Calculated properties

perovskite BaSnO$_3$, niobium incorporated on the tin sublattice (Nb$_{Sn}$), 1 in 8
functional: PBE
remark: doubtful
net μ$_{spin}$ per cell: 0.000 μB
largest atomic spin magnetic moment: 0.000 μB

Cs2HfCl6 (space group Fm-3m), (111) surface, 11.9 Å film
functional: optB88-vdW
ionisation energy: 7.04 eV

monoclinic YNbO$_4$ (001) surface (space group P2/c, no. 13), 5.3 Å film
functional: PBE0@PBE
ionisation energy: 8.84 eV

güggenite (MgCu$_2$O$_3$), (100) face, 8.1 Å film
functional: revPBE+D3(BJ)
remark: doubtful: it includes the strain energy of another functional's geometry
surface energy σ: 1.33 J m⁻²

orthorhombic ordered Si$_{0.5}$Ge$_{0.5}$ (010) surface (space group Imm2, no. 44), 3.9 Å film, hydrogen-capped
functional: PBEsol
electron affinity: 3.01 eV

zinc-blende InN (110) surface, 12.5 Å film
functional: PBE
calculated minimum direct band gap: 0.322 eV
experimental value: bulk InN (zincblende, F-43m): band gap 0.61 eV (direct)

trigonal Mg$_4$H$_2$O$_5$ (space group P$\bar{3}$m1, no. 164), 2D sheet, 1 layer
functional: LDA
electron affinity: 1.18 eV

trigonal ordered Al$_{0.5}$Ga$_{0.5}$P (space group P3m1, no. 156)
functional: PET-OMat-S (machine-learned potential)
V/N: 20.9 Å³ per atom

baddeleyite-type HfO$_2$
functional: r2SCAN
cell parameter a: 5.091 Å
unit cell dimension b: 5.160 Å
lattice constant c: 5.267 Å
experimental value: a = 5.116, b = 5.172, c = 5.295 Å (on the paper's own axes)

Ga5As4Sb (space group Imm2)
functional: PBE0@PBE
calculated band gap: 1.31 eV

inverse spinel Cd$_2$SnO$_4$ (space group Imma, no. 74), phosphorus incorporated on the oxygen sublattice (P$_{O}$) (next to 3 Cd and 1 Sn), 1 in 16
functional: r2SCAN
remark: doubtful: it includes the strain energy of another functional's geometry
energy of substitution: 4.98 eV

trigonal Ta$_3$Mo$_3$Al$_2$C$_4$ (space group P3m1, no. 156), niobium incorporated on the molybdenum sublattice (Nb$_{Mo}$) (site 3 of 3), 16.7% Nb
functional: SCAN
electronic DOS in a window of about ±0.4 eV centered on the Fermi energy: 0.381 states/eV per atom

cubic PdSe$_2$ (space group Pa$\bar{3}$, no. 205)
functional: PBEsol
cell parameter a: 6.151 Å
crystal density: 7.546 g/cc
⟨d$_{NN}$⟩: 2.491 Å
shortest interatomic distance d$_{min}$: 2.451 Å
experimental value: PdSe2 (distorted pyrite-type orthorhombic, Pbca): density 6.77 g/cm³

TaWMoP3 (space group Amm2), (010) surface, 4.9 Å film
functional: PBEsol
E$_{vac}$ − E$_F$: 4.61 eV

cubic GeC$_7$ (space group P$\bar{4}$3m, no. 215), neutral missing germanium atom (v$_{Ge}$), 64-atom cell
functional: r2SCAN
net μ$_{spin}$ per cell: 2 μB
largest atomic spin magnetic moment: 0.260 μB

tetragonal NaLuO$_2$ (001) surface (space group I4$_1$/amd, no. 141), 10.1 Å film
functional: PW91
electron affinity: 1.52 eV

wurtzite AlP (10$\bar{1}$0) surface (space group P6$_3$mc, no. 186), 13.5 Å film
functional: PBE0@PBE
calculated minimum direct band gap: 3.369 eV
experimental value: bulk AlP (zincblende, F-43m): smallest direct gap 3.62 eV (300 K, excitonic gap, photoluminescence)

orthorhombic MgY$_2$NiCu (space group Cmmm, no. 65)
functional: PBEsol
crystal density: 5.363 g/cc
⟨d$_{NN}$⟩: 2.726 Å
cell parameter a: 10.47 Å
unit cell dimension b: 10.68 Å
lattice constant c: 3.593 Å
avg. distance from Cu to its 9 NNs: 2.886 Å

orthorhombic ordered Hg$_{0.5}$Zn$_{0.5}$F$_2$ (100) surface (space group Cmmm, no. 65), 7.0 Å film
functional: LDA
ionisation energy: 8.58 eV

hexagonal ordered W$_{0.8}$Mo$_{0.2}$N (space group P$\bar{6}$m2, no. 187), neutral missing molybdenum atom (v$_{Mo}$), 40-atom cell, from the pure elements
functional: PET-OMAD-S (machine-learned potential)
defect formation enthalpy ΔH$_f$: -1.40 eV

fcc Sr
functional: SevenNet-l3i5 (machine-learned potential)
compression modulus: 10 GPa
experimental value: bulk modulus 11.61 GPa (fcc, 298 K, annealed)

orthorhombic Ge$_2$N$_2$O (space group Cmc2$_1$, no. 36)
functional: HSE06@PBE
calculated minimum direct band gap: 4.097 eV

monoclinic CuAl$_6$ (100) surface (space group C2/m, no. 12), 11.2 Å film
functional: PBE
E$_{vac}$ − E$_F$: 4.15 eV

γ-Y$_2$Si$_2$O$_7$ (010) surface, 16.2 Å film
functional: rev-vdW-DF2
remark: doubtful: it includes the strain energy of another functional's geometry
surface energy σ: 1.23 J m⁻²

rhombohedral ordered Ga$_{0.6}$Al$_{0.4}$P$_{0.2}$As$_{0.8}$ (space group R3m, no. 160)
functional: SevenNet-l3i5 (machine-learned potential)
Hill shear modulus: 31.91 GPa
isotropic Young's modulus in the Voigt–Reuss–Hill (VRH) scheme: 82.35 GPa
elastic stiffness coefficient c$_{11}$: 113.3 GPa
elastic stiffness coefficient c$_{12}$: 44.84 GPa
elastic stiffness coefficient c$_{13}$: 37.10 GPa
elastic stiffness coefficient c$_{33}$: 124.1 GPa

CuZr$_2$, film with its surfaces parallel to the (001) planes, about 11 Å thick, with Ti for the outermost Zr
functional: r2SCAN
E$_{vac}$ − E$_F$: 4.01 eV

orthorhombic AlBN$_2$ (010) surface (space group Pmc2$_1$, no. 26), 20.1 Å film
functional: PBE
ionisation energy: 5.22 eV

tetragonal Sr$_2$TiSnO$_6$ (100) surface (space group I4/m, no. 87), 8.4 Å film
functional: PBEsol
electron affinity: 3.79 eV

rhombohedral MgPdO$_2$ (10$\bar{1}$0) surface (space group R$\bar{3}$m, no. 166), 4.4 Å film
functional: PBEsol
surface energy σ: 0.90 J m⁻²

monoclinic ordered LiGaSe$_{1.5}$S$_{0.5}$ (010) surface (space group Cm, no. 8), 7.9 Å film
functional: PBE+D3
calculated minimum direct band gap: 1.386 eV

monoclinic Ni$_3$Sn$_3$Bi (space group Cm, no. 8)
functional: LDA
electronic DOS in a window of about ±0.4 eV centered on the Fermi energy: 0.464 states/eV per atom

trigonal ordered SnSi$_{1.5}$Ge$_{0.5}$C$_2$ (11$\bar{2}$0) surface (space group P3m1, no. 156), 6.9 Å film
functional: LDA
remark: doubtful: it includes the strain energy of another functional's geometry
surface energy σ: 1.50 J m⁻²